DFT results

As measured, C24H12 (P21/c) has an optical gap of 2.8 eV (film, 100 nm, electron energy-loss spectroscopy). M06-2X predicts that C24H12 (P21/c) (at 2 GPa) has a calculated smallest valence-to-conduction band gap at the same k-point of 5.174 eV.
HSE06 predicts that Rb2MgIBr3 (Immm, orthorhombic) (pressure: 1.5 GPa) has a calculated E_gap of 4.55 eV.